Task: estimate the MACE-MPA-0 (machine-learned potential) result for Rh2Ni (space group P-3m1).
Answer: volume per atom 13.3 Å3/atom

Q: What does r²SCAN give for Au3Cu8 (space group C2/m)?
A: The volume per atom is 13.2 Å3/atom.

Q: What does GGA-PBEsol give for Sn4Pd3 (space group C2/m, #12)?
A: The volume per atom is 20.8 Å3/atom.

Task: estimate the PET-MAD-S 1.6 (machine-learned potential) result for AgAu5 (space group Cmmm, #65).
Answer: volume per atom 17.7 Å3/atom

Q: What does GGA-PBEsol give for Zn2Zr4S (space group C2/m, #12)?
A: The volume per atom is 18.8 Å3/atom.

Q: What does LDA give for ScRhCu2 (space group I4/mmm)?
A: The volume per atom is 13.2 Å3/atom.

Q: What does GGA-PBEsol give for Ga7Zn2Ca2Sr (space group R-3m, #166) (remark: doubtful)?
A: The volume per atom is 19.4 Å3/atom.

In experiments on VO2 (P42/mnm), the volume is 9.77 Å³/atom (diffraction).
Q: What does r²SCAN give for rutile vanadium dioxide?
A: The volume per atom is 9.8 Å3/atom.

Q: What does r²SCAN give for Sr3PtAl3Sn2 (space group P-62m)?
A: The volume per atom is 25.3 Å3/atom.

Experimentally, BiAgSr (P63/mmc) has a volume of 29.10 Å³/atom (diffraction).
Task: estimate the GGA-PBEsol result for BiAgSr (space group R-3m, #166).
Answer: volume per atom 29.1 Å3/atom

Experiment gives BaSnO3 (Pm-3m) a volume of 13.87 Å³/atom (diffraction).
Task: estimate the rigid-ion Morse (force field) result for BaSnO3 (space group C2/c).
Answer: volume per atom 16.8 Å3/atom

Q: What does GGA-PBEsol give for Cu5Rh (space group Pm, #6)?
A: The volume per atom is 11.8 Å3/atom.

Task: estimate the MACE-MPA-0 (machine-learned potential) result for AgSrBa2 (space group Pnma, #62).
Answer: volume per atom 47.0 Å3/atom

Q: What does vdW-DF-cx give for Ti2Sn3S6Se4 (space group C2/m)?
A: The volume per atom is 23.3 Å3/atom.

Q: What does r2SCAN+D3(BJ) give for VP2S6 (space group R3, #146)?
A: The volume per atom is 20.9 Å3/atom.

Task: estimate the MEAM (force field) result for Co5FeMn6 (space group Immm, #71).
Answer: volume per atom 11.5 Å3/atom

Task: estimate the GGA-PBEsol result for ZrAg2K2Te4 (space group C222, #21).
Answer: volume per atom 32.2 Å3/atom

Task: estimate the MACE-MPA-0 (machine-learned potential) result for AlCu2Ag (space group Pmmn, #59).
Answer: volume per atom 14.0 Å3/atom

Task: estimate the GGA-PBEsol result for Sn4In2PdSr2 (space group I4/mmm, #139).
Answer: volume per atom 26.5 Å3/atom

Task: estimate the GGA-PBEsol result for RbVCl6 (space group C2/m).
Answer: volume per atom 27.6 Å3/atom

Q: What does LDA give for Be3Se2S (space group C2/m, #12)?
A: The volume per atom is 16.7 Å3/atom.

Q: What does PET-MAD-S 1.6 (machine-learned potential) give for InZnPSe (space group R3m, #160)?
A: The volume per atom is 24.4 Å3/atom.

Q: What does r2SCAN+D3(BJ)-ATM give for AlCu4Sc5 (space group P4/mmm, #123)?
A: The volume per atom is 17.2 Å3/atom.

Experimentally, TmAs (Fm-3m) has a volume of 23.28 Å³/atom (diffraction).
Q: What does r²SCAN give for NaCl-type thulium arsenide?
A: The volume per atom is 24.1 Å3/atom.